* C$_6$H$_4$Br$_2$O$_2$Se [Pc, no. 7], under 1 GPa pressure: r²SCAN+D3(BJ) lattice parameter a 3.873 Å, cell length b 10.92 Å, unit-cell edge length c 9.591 Å, ρ 2.983 g/cm^3, nearest-neighbor distance averaged over all atoms 1.350 Å, shortest bond length from O to its first coordination sphere 1.352 Å; vs observed: C6H4Br2O2Se (Pc): a = 4.015, b = 11.236 Å (120 K, X-ray diffraction, on the paper's own axes)
* Ga$_4$NP$_2$As [Cm, no. 8], [001] axis strained uniaxially by -3%: r²SCAN lattice parameter a 12.38 Å, cell length b 3.775 Å, unit-cell edge length c 6.273 Å, ρ 4.960 g/cm^3, nearest-neighbor distance averaged over all atoms 2.165 Å, shortest bond length from N to its first coordination sphere 1.970 Å
* Ca$_2$BiNbO$_6$ [C2/m, no. 12]: HSE06 lattice parameter a 9.885 Å, cell length b 5.850 Å, unit-cell edge length c 5.754 Å, ρ 5.725 g/cm^3, nearest-neighbor distance averaged over all atoms 2.087 Å, lattice angle β of the conventional cell 123.6 deg
* Rh2Pt5 [C2/m]: r²SCAN lattice parameter a 8.727 Å, cell length b 3.904 Å, unit-cell edge length c 6.184 Å, ρ 18.82 g/cm^3, nearest-neighbor distance averaged over all atoms 2.731 Å, lattice angle β of the conventional cell 98.25 deg